Simulation summary

DFT-r2SCAN gives CsV3O6(SeO3)2 (space group P63) (at 300 K) a lattice thermal conductivity (a) of 2.3 W/(m K), a lattice thermal conductivity (b) of 2.3 W/(m K) and a lattice thermal conductivity (c) of 1.3 W/(m K).
DFT-r2SCAN gives monoclinic fergusonite LuNbO4 (at 600 K) a lattice thermal conductivity of 2.7 W/(m K), an isotopically pure lattice thermal conductivity of 2.7 W/(m K), a lattice thermal conductivity in 100 nm grains of 2.4 W/(m K), a lattice thermal diffusivity of 0.85 mm²/s, an isochoric heat capacity of 3.22 MJ/(m³ K) and a heat capacity weighted anharmonic linewidth percent of frequency of 5.4.
r2SCAN+rVV10 predicts that Te (space group R-3) (at 300 K) has a lattice thermal conductivity of 1.2 W/(m K), an isotopically pure lattice thermal conductivity of 1.2 W/(m K), a lattice thermal conductivity in 100 nm grains of 1.0 W/(m K), a lattice thermal diffusivity of 1.0 mm²/s, an isochoric heat capacity of 1.18 MJ/(m³ K) and a heat capacity weighted anharmonic linewidth percent of frequency of 2.4. As measured, Te (P3121) has a thermal conductivity of 2 W/(m K) (298 K, approximate value).
DFT-r2SCAN predicts that SrAlSiH (space group P3m1) (at 300 K) has a lattice thermal conductivity of 9.7 W/(m K), an isotopically pure lattice thermal conductivity of 9.9 W/(m K), a lattice thermal conductivity in 100 nm grains of 6.1 W/(m K), a lattice thermal diffusivity of 6.2 mm²/s, an isochoric heat capacity of 1.57 MJ/(m³ K) and a heat capacity weighted anharmonic linewidth percent of frequency of 0.83.
DFT-r2SCAN gives Gd7YO12 (space group I212121) (at 300 K) a lattice thermal conductivity (a) of 9.2 W/(m K), a lattice thermal conductivity (b) of 9.2 W/(m K) and a lattice thermal conductivity (c) of 9.0 W/(m K).
DFT-r2SCAN predicts that Ga2GeO5 (space group Pnnm) (at 600 K) has a lattice thermal conductivity (a) of 1.5 W/(m K), a lattice thermal conductivity (b) of 2.1 W/(m K) and a lattice thermal conductivity (c) of 2.2 W/(m K).
DFT-r2SCAN predicts that PrSbO4 (space group P21/c) (at 300 K) has a lattice thermal conductivity of 3.8 W/(m K), an isotopically pure lattice thermal conductivity of 3.8 W/(m K), a lattice thermal conductivity in 100 nm grains of 2.7 W/(m K), a lattice thermal diffusivity of 1.6 mm²/s, an isochoric heat capacity of 2.35 MJ/(m³ K) and a heat capacity weighted anharmonic linewidth percent of frequency of 2.3.
DFT-r2SCAN gives monazite-type BiPO4 (at 300 K) a lattice thermal conductivity of 1.5 W/(m K), an isotopically pure lattice thermal conductivity of 1.5 W/(m K), a lattice thermal conductivity in 100 nm grains of 1.3 W/(m K), a lattice thermal diffusivity of 0.63 mm²/s, an isochoric heat capacity of 2.31 MJ/(m³ K) and a heat capacity weighted anharmonic linewidth percent of frequency of 4.3.
r2SCAN+U predicts that Mg6MnVO8 (space group P4/mmm) (at 300 K) has a lattice thermal conductivity of 27 W/(m K), an isotopically pure lattice thermal conductivity of 28 W/(m K), a lattice thermal conductivity in 100 nm grains of 13 W/(m K), a lattice thermal diffusivity of 8.1 mm²/s, an isochoric heat capacity of 3.28 MJ/(m³ K) and a heat capacity weighted anharmonic linewidth percent of frequency of 1.0.
DFT-r2SCAN predicts that LiAlAs2O7 (space group C2) (at 600 K) has a lattice thermal conductivity (a) of 2.7 W/(m K), a lattice thermal conductivity (b) of 2.4 W/(m K) and a lattice thermal conductivity (c) of 3.0 W/(m K).
r2SCAN+U gives CaV(BO3)2 (space group P-1) (at 300 K) a lattice thermal conductivity of 8.6 W/(m K), an isotopically pure lattice thermal conductivity of 8.7 W/(m K), a lattice thermal conductivity in 100 nm grains of 6.5 W/(m K), a lattice thermal diffusivity of 3.4 mm²/s, an isochoric heat capacity of 2.55 MJ/(m³ K) and a heat capacity weighted anharmonic linewidth percent of frequency of 1.6.
r2SCAN+U gives MnO2 (space group P42/m) (at 300 K) a lattice thermal conductivity (a) of 24 W/(m K), a lattice thermal conductivity (b) of 24 W/(m K) and a lattice thermal conductivity (c) of 94 W/(m K). As measured, MnO2 (phase not stated) has a thermal conductivity of 7.234 W/(m K) (298 K). As measured, MnO2 (α, I4/m) has a thermal conductivity of 0.65 W/(m K) (300 K, n-type, hydrothermally synthesized sample).
DFT-r2SCAN gives ussingite (Na2AlSi3O8(OH)) (at 300 K) a lattice thermal conductivity (a) of 2.4 W/(m K), a lattice thermal conductivity (b) of 2.3 W/(m K) and a lattice thermal conductivity (c) of 2.0 W/(m K).
r2SCAN+U gives α-Ni2P2O7 (space group P21/c) (at 300 K) a lattice thermal conductivity of 5.3 W/(m K), an isotopically pure lattice thermal conductivity of 5.3 W/(m K), a lattice thermal conductivity in 100 nm grains of 3.5 W/(m K), a lattice thermal diffusivity of 2.1 mm²/s, an isochoric heat capacity of 2.51 MJ/(m³ K) and a heat capacity weighted anharmonic linewidth percent of frequency of 1.6.
DFT-r2SCAN gives corundum-type Mg4Ta2O9 (at 300 K) a lattice thermal conductivity of 7.9 W/(m K), an isotopically pure lattice thermal conductivity of 8.0 W/(m K), a lattice thermal conductivity in 100 nm grains of 4.5 W/(m K), a lattice thermal diffusivity of 2.8 mm²/s, an isochoric heat capacity of 2.84 MJ/(m³ K) and a heat capacity weighted anharmonic linewidth percent of frequency of 1.6.
r2SCAN+U gives Ba2MnO3F (space group P4/nmm) (at 300 K) a lattice thermal conductivity of 3.3 W/(m K), an isotopically pure lattice thermal conductivity of 3.3 W/(m K), a lattice thermal conductivity in 100 nm grains of 2.7 W/(m K), a lattice thermal diffusivity of 1.4 mm²/s, an isochoric heat capacity of 2.34 MJ/(m³ K) and a heat capacity weighted anharmonic linewidth percent of frequency of 3.7.
DFT-r2SCAN gives CaTiO3 (space group P21/c) (at 600 K) a lattice thermal conductivity of 2.6 W/(m K), an isotopically pure lattice thermal conductivity of 2.6 W/(m K), a lattice thermal conductivity in 100 nm grains of 2.3 W/(m K), a lattice thermal diffusivity of 0.87 mm²/s, an isochoric heat capacity of 2.97 MJ/(m³ K) and a heat capacity weighted anharmonic linewidth percent of frequency of 5.8.
DFT-r2SCAN predicts that kyanite (Al2SiO5) (space group P-1) (at 300 K) has a lattice thermal conductivity of 23 W/(m K), an isotopically pure lattice thermal conductivity of 23 W/(m K), a lattice thermal conductivity in 100 nm grains of 12 W/(m K), a lattice thermal diffusivity of 8.5 mm²/s, an isochoric heat capacity of 2.76 MJ/(m³ K) and a heat capacity weighted anharmonic linewidth percent of frequency of 0.77. When it is measured, the thermal conductivity is 14.1 W/(m K) (kyanite, 298 K, mean over directions, natural).
r2SCAN+U predicts that o-LuFeO3 (at 600 K) has a lattice thermal conductivity of 2.5 W/(m K), an isotopically pure lattice thermal conductivity of 2.5 W/(m K), a lattice thermal conductivity in 100 nm grains of 2.1 W/(m K), a lattice thermal diffusivity of 0.70 mm²/s, an isochoric heat capacity of 3.54 MJ/(m³ K) and a heat capacity weighted anharmonic linewidth percent of frequency of 6.2.
DFT-r2SCAN predicts that Cu2Si2AsP3 (space group C2) (at 300 K) (remark: metallic, and in good metals electrons carry most of the heat; the lattice part leaves out scattering by electrons, so may be too high) has a lattice thermal conductivity (a) of 12 W/(m K), a lattice thermal conductivity (b) of 8.2 W/(m K) and a lattice thermal conductivity (c) of 12 W/(m K).
r2SCAN+U gives Co3(C2O4)(SeO3)2 (space group C2/m) (at 600 K) a lattice thermal conductivity of 2.1 W/(m K), an isotopically pure lattice thermal conductivity of 2.1 W/(m K), a lattice thermal conductivity in 100 nm grains of 1.8 W/(m K), a lattice thermal diffusivity of 0.70 mm²/s, an isochoric heat capacity of 2.95 MJ/(m³ K) and a heat capacity weighted anharmonic linewidth percent of frequency of 7.7.
r2SCAN+U predicts that Ba2MnTaO6 (space group I4/mmm) (at 600 K) has a lattice thermal conductivity of 3.4 W/(m K), an isotopically pure lattice thermal conductivity of 3.4 W/(m K), a lattice thermal conductivity in 100 nm grains of 2.8 W/(m K), a lattice thermal diffusivity of 1.2 mm²/s, an isochoric heat capacity of 2.90 MJ/(m³ K) and a heat capacity weighted anharmonic linewidth percent of frequency of 4.0.
DFT-r2SCAN gives GeO2 (space group I-42d) (at 300 K) a lattice thermal conductivity (a) of 12 W/(m K), a lattice thermal conductivity (b) of 12 W/(m K) and a lattice thermal conductivity (c) of 7.9 W/(m K). When GeO2 (P42/mnm) is measured, the thermal conductivity is 52.9 W/(m K) (film, 1100 nm, along c, 300 K, time-domain thermoreflectance).
DFT-r2SCAN predicts that Ba2CuTeO6 (space group I4/mmm) (at 300 K) has a lattice thermal conductivity (a) of 4.5 W/(m K), a lattice thermal conductivity (b) of 4.5 W/(m K) and a lattice thermal conductivity (c) of 2.3 W/(m K).